Calculated properties

| Crystal | Symmetry | System | experiment | Functional | Result |
|---|---|---|---|---|---|
| ytterbium hexaboride (YbB6) | #221 | - | a = 4.14 Å (cubic) | DFT (LDA) | unit-cell parameter a 4.058 Å |
| UB2 | P6/mmm | - | volume = 11.28 Å³/atom (diffraction) | RPBE | volume 11 Å^3/atom |
| ilmenite sodium bismuthate(V) | #148 | - | volume = 14.31 Å³/atom (diffraction) | revPBE+D3 | volume 15 Å^3/atom |
| cubic perovskite europium titanium oxide | - | - | a = 3.905 Å (cubic perovskite) | DFT-PBE | unit-cell parameter a 3.926 Å |
| L12 trinickel aluminide | - | - | cohesive energy = 4.62 eV per atom (L1_2) | r²SCAN+rVV10 | cohesive energy 5.04 eV per atom |
| Nb2CuTl3Se12 | #14 | lattice parameters and atomic positions from r2SCAN+rVV10 | - | r²SCAN0 | calculated min. direct gap 2.50 eV |
| Sn3Sc5 | #193 | - | a = 8.35, c = 6.055 Å (diffraction) | HSE06+D3 | unit-cell parameter a 8.280 Å; unit-cell parameter c 5.944 Å |
| cubic barium tin oxide | - | - | - | r²SCAN0 | elastic constant C33 319 GPa; elastic constant C44 113 GPa; elastic constant C66 113 GPa |